{"compound": "ZrSSe", "space_group": "P-3m1", "system": "cell parameters taken from PtSSe", "method": "HSE06+D3(BJ)", "remark": "doubtful: it relaxed to a cell whose proportions differ from the given one's by over 8%", "lowest Γ-point phonon frequency excluding acoustic modes (imaginary reported as negative) [cm⁻¹]": 89.50}
{"compound": "Na4Zn intermetallic", "space_group": "I4/mmm", "method": "PET-OMAD-S (machine-learned potential)", "enthalpy of formation [eV/atom]": 0.1}
{"compound": "Na3AgBr3I", "space_group": "Cm", "method": "DFT-HSE06", "atomic volume [A^3/atom]": 36}
{"compound": "RhAsS", "space_group": "P2_13", "method": "DFT-PBEsol", "Hill-averaged Poisson ratio": 0.249, "polycrystalline longitudinal sound velocity [km/s]": 6.411, "aggregate shear-wave velocity V_S [km/s]": 3.704, "Θ_D (elastic) [K]": 486.7}
{"compound": "titanium carbide (Ti6C5)", "space_group": "C2/m", "method": "DFT-HSE06", "remark": "doubtful: it includes the strain energy of another functional's geometry", "enthalpy of formation [eV/atom]": -1.0}
{"compound": "Rb2NbSeBr3F2", "space_group": "Fmm2", "method": "HISS", "calculated E_g^dir [eV]": 3.072, "harmonic average of the effective mass of holes over crystal directions [mₑ]": 1.270}
{"compound": "hafnium titanium oxide (Hf2TiO6)", "space_group": "C2/m", "method": "DFT-r2SCAN", "atomic volume [A^3/atom]": 14}
{"compound": "InSbO3", "space_group": "R3m", "method": "DFT-PBEsol", "remark": "without LO-TO splitting", "highest optical phonon frequency at Γ [cm⁻¹]": 672}
{"compound": "Co4Ni intermetallic", "space_group": "Immm", "system": "ε_biax = -1.2% in the (100) plane", "method": "PET-OMat-S (machine-learned potential)", "strain energy E_s [meV per atom]": 3.643, "average in-plane stress (tensile positive) [GPa]": -4.500}
{"compound": "open-framework Si (Si24)", "space_group": "Cmcm", "system": "sheared by +3.38% between the [010] and [001] axes", "method": "DFT-PBEsol", "calculated E_g^dir [eV]": 0.484, "expt.": "unstrained Si (Cmcm): smallest direct gap = 1.39 eV (powder, optical absorption edge)"}
{"compound": "In2Al5As4P3", "space_group": "R3m", "method": "DFT-PBEsol", "remark": "without LO-TO splitting", "highest optical phonon frequency at Γ [cm⁻¹]": 434}
{"compound": "GeSe", "space_group": "R-3m", "method": "r²SCAN+rVV10", "atomic volume [A^3/atom]": 24, "expt.": "GeSe (Pnma): volume = 22.57 Å³/atom (diffraction)"}